First-principles data

Task: estimate the rev-vdW-DF2 result for MoWSe3Te [No. 156] (-3% [1-100] uniaxial strain).
Answer: unit-cell edge length a 3.290 Å, length of lattice vector c 26.78 Å, theoretical density 8.371 g cm⁻³, average distance from each atom to its closest neighbor 2.557 Å, smallest first-neighbour distance of tungsten 2.529 Å and maximum distance from W to its first-shell neighbors 2.722 Å

Q: What does PBEsol+D3(BJ) give for tetragonal perovskite potassium niobate (+2.4% [100] uniaxial strain) (remark: without LO-TO splitting)?
A: The highest Γ-point phonon frequency is 557 cm^-1.
Experiment gives unstrained KNbO3 (orthorhombic perovskite, Amm2) a highest zone-centre phonon of 602 cm⁻¹ (ceramic, 300 K, Raman scattering).

Task: estimate the DFT (PBE) result for TaTiSi4 [F222].
Answer: electronic DOS in a window of about ±0.2 eV centered on the Fermi energy 0.259 states/eV per atom

Task: estimate the DFT (PBE) result for PbGaCr6 [No. 200].
Answer: formation energy from the elements 0.31 eV/atom

Q: What does PBE+D3(BJ) give for PbSrAsBr [No. 25]?
A: The maximum distance from As to its first-shell neighbors is 2.996 Å.

Q: What does HSE06@PBE give for Zn2GeSiN4 [No. 4]?
A: The calculated band gap is 4.36 eV.

Task: estimate the SevenNet-0 (machine-learned potential) result for HfZr3O8 [No. 166].
Answer: V/N 11.3 A^3/atom

Q: What does EAM (force field) give for Au3Co3Fe2 [No. 47] (remark: without LO-TO splitting)?
A: The highest Γ-point phonon frequency is 229 cm^-1.

Task: estimate the DFT-LDA result for hcp Cd [P63/mmc].
Answer: basal-plane ρλ 11.87 10⁻¹⁶ Ω m² and ρλ along the c-axis 12.32 10⁻¹⁶ Ω m²

Task: estimate the DFT (PBE) result for Sn2Cu2CeLa [No. 164] (under biaxial strain of -1.5% in the (11-20) plane) (remark: doubtful).
Answer: electronic DOS in a window of about ±0.2 eV centered on the Fermi energy 1.489 states/eV per atom and spin polarization P close to the Fermi level 77.36 %

Q: What does DFT (PBE) give for Pb6S3SeTe2 [No. 12]?
A: The unit-cell edge length a is 14.61 Å, the b lattice parameter is 4.402 Å, the length of lattice vector c is 12.46 Å, the theoretical density is 7.666 g cm⁻³, the average distance from each atom to its closest neighbor is 3.053 Å and the β angle of the conventional unit cell is 115.2 degrees.

Task: estimate the DFT (r2SCAN) result for TiTaRuCo5 [Pmm2].
Answer: formation energy from the elements -0.09 eV/atom

Task: estimate the MACE-MPA-0 (machine-learned potential) result for SnGeSi4 [No. 156].
Answer: formation energy from the elements 0.09 eV/atom

Q: What does DFT (PBEsol) give for Ni3Si [Pm-3m]?
A: The average electron speed at the Fermi level is 1.664 10⁵ m/s.

Q: What does DFT (r2SCAN) give for PbZnSSe [P4/mmm]?
A: The V/N is 23.1 A^3/atom.

Q: What does DFT (r2SCAN) give for R8 Si [R-3]?
A: The energy relative to the lonsdaleite phase is 185.4 meV atom⁻¹.